Simulation summary

WC run on MgCdZn2S4 (P3m1), P3m1 order with 10% unlike pairs finished: theoretical band gap = 1.65 eV
DFT (LDA) run on Cd₃F₂Br₂Cl₂ (Fmmm, orthorhombic), +1% strain applied along the [001] axis finished: mean atomic volume = 26.9 Å³ per atom
DFT-PBEsol run on orthorhombic NiGe (Pnma, orthorhombic), -2.4% (100) biaxial strain finished: lattice parameter along the a axis = 5.474 Å, lattice parameter b = 3.359 Å, length of lattice vector c = 5.596 Å, D_calc = 8.476 g/cm^3, mean nearest-neighbour distance = 2.323 Å, minimum first-shell coordination distance d_min of Ge = 2.323 Å [measured: NiGe (Pnma): a = 5.381, b = 3.428, c = 5.811 Å (diffraction, on the paper's own axes)]
DFT-PBE run on AuPd (P4/mmm, tetragonal), using the AuCu cell parameters (remark: doubtful) finished: average electron speed at the Fermi level = 4.647 10⁵ m/s
DFT-PBE run on CeOSe (F-43m), on the lattice of CeOS finished: theoretical smallest valence-to-conduction band gap at the same k-point = 1.162 eV
DFT-PBEsol run on TiTa₂NbC₄ (R3m, rhombohedral) finished: theoretical band gap = 0.00 eV
DFT-PBE run on ScSbTe3, sheet finished: ionisation energy = 5.29 eV
PET-OMAD-S (machine-learned potential) run on TaV5CN5 (P3m1) finished: mean atomic volume = 8.9 Å³ per atom
HSE06@PBE run on Sn4S5Se3 (Cm) finished: theoretical band gap = 1.24 eV [measured: SnS1.25Se0.75 (alloy, P-3m1): optical gap 1.71 eV (300 K, piezoreflectance)]
DFT-PBEsol run on InGa₄AlP₆ (R3, rhombohedral), under biaxial strain of +2% in the (0001) plane, other dimensions fixed (remark: doubtful) finished: ⟨ε∞⟩ = 10.47, polarization-averaged long-wavelength refractive index = 3.236
DFT-PBEsol run on GeSiO4 (C2221) finished: theoretical band gap = 3.99 eV
MACE-MPA-0 (machine-learned potential) run on Pb₂HgB₂O₆ (R3̄m, rhombohedral) finished: bulk elastic modulus = 88 GPa
SevenNet-0 (machine-learned potential) run on Ga5AlNSb5 (Cm) (remark: without LO-TO splitting) finished: top zone-centre optical mode = 369 1/cm
DFT-PBE run on GeSi₂O₆ (C222, orthorhombic), +1% (010) biaxial strain finished: theoretical band gap = 4.61 eV
DFT-PBEsol run on Al₂BN₃ (P3m1, trigonal) finished: static dielectric constant ε0 = 10.9
rev-vdW-DF2 run on ScB2N3 (C2/m), on the lattice of AlB2N3 (remark: doubtful: the cells may differ in a second way, such as a distortion that only some of them made, so their differences needn't come from the stated change) finished: harmonic mean of the directional hole effective masses = 2.020 m0